compound, space group, case, measured, method, remark, result
CuGeP₂ (110) surface, I-42d, 7.5 Å film, -, r2SCAN+D3(BJ), -, surface energy 1.09 J m-2
Mg₅ZnN₄, Pmmn, "C_N center (6-fold site), 1 in 16", -, HSE06, -, computed widest band gap in the vicinity of the Fermi level 1.538 eV; computed HOMO-LUMO gap 1.538 eV; cell spin magnetic moment 1 Bohr magnetons; maximum spin magnetic moment on a single atom 0.325 Bohr magnetons
InZnVF₆, P312, -, -, PBEsol, -, maximum spin magnetic moment on a single atom 1.631 Bohr magnetons
GaAl₃B₂As₆, P3m1, "Si_As center (site 3 of 6), 1 in 24", -, HSE06, doubtful, cell spin magnetic moment 0.000 Bohr magnetons; maximum spin magnetic moment on a single atom 0.000 Bohr magnetons
Ti₆Ga₂C, P-62m, "neutral Hᵢ center, 27-atom cell", -, r2SCAN, -, average DOS within approximately ±0.4 eV of the Fermi level 0.682 states/eV per atom
BaCoSeSO₈, Cm, -, -, PET-OMat-S (machine-learned potential), -, Hill shear modulus 20.18 GPa; Young's modulus (Voigt–Reuss–Hill average) 52.82 GPa; maximum phonon frequency at Γ (simulation cell) 1114 cm-1; ΔH_mix relative to BaCoS₂O₈ (C2/m) and BaCoSe₂O₈ (C2/m) 4.654 meV per atom; ν_VRH 0.309; v_L (polycrystal) 4.305 km s⁻¹
pyrite-type PdN₂, -, -, -, HISS, "doubtful: the k-points may have missed a band edge, or a crossing of bands", computed widest band gap in the vicinity of the Fermi level 0.360 eV; computed HOMO-LUMO gap 0.360 eV
Sn₂Ge₆Se₇Te, Pm, "neutral Va_Ge center (site 5 of 6), 32-atom cell, from the pure elements", -, HSE06, doubtful: it includes the strain energy of another functional's geometry, defect formation enthalpy ΔH_f 2.00 eV
ScCoZn, P31m, -, -, r2SCAN, -, average DOS within approximately ±0.4 eV of the Fermi level 0.735 states/eV per atom
Hf₂NiSi₂ (010) surface, C2/m, 7.7 Å film, -, HSE06, -, computed energy gap 0.00 eV
SnGe₂ (001) surface, I4₁/amd, "18.0 Å film, hydrogen-capped", -, HSE06, -, electron affinity χ 4.12 eV
BaGa₄O₇, Pmn2₁, "Al_Ga center (site 1 of 2), 1 in 16", -, r2SCAN, doubtful: the cell isn't fully relaxed, computed widest band gap in the vicinity of the Fermi level 3.578 eV; computed HOMO-LUMO gap 3.578 eV
stannite Cu₂HgGeTe₄, -, -, a = 6.11 Å, PBEsol, -, a 6.133 angstrom; cell parameter along the c axis 11.90 angstrom
FePd₃, P6₃/mmc, -, "FePd3 (ordered, Pm-3m): ordered moment 3.1 μB (for Fe)", AM05, -, average DOS within approximately ±0.4 eV of the Fermi level 0.900 states/eV per atom; degree of spin polarisation around E_F -43.08 %; maximum spin magnetic moment on a single atom 3.209 Bohr magnetons
Y₂PdCuAl₄ (010) surface, Amm2, 6.4 Å film, -, HSE06, -, work function φ 4.01 eV
Zr6MoWN12, Cm, -, -, SCAN+rVV10, doubtful: it includes the strain energy of another functional's geometry, ΔH_mix relative to Zr₃WN₆ (Cmc21) and Zr₃MoN₆ (Cmc21) 0.060 meV per atom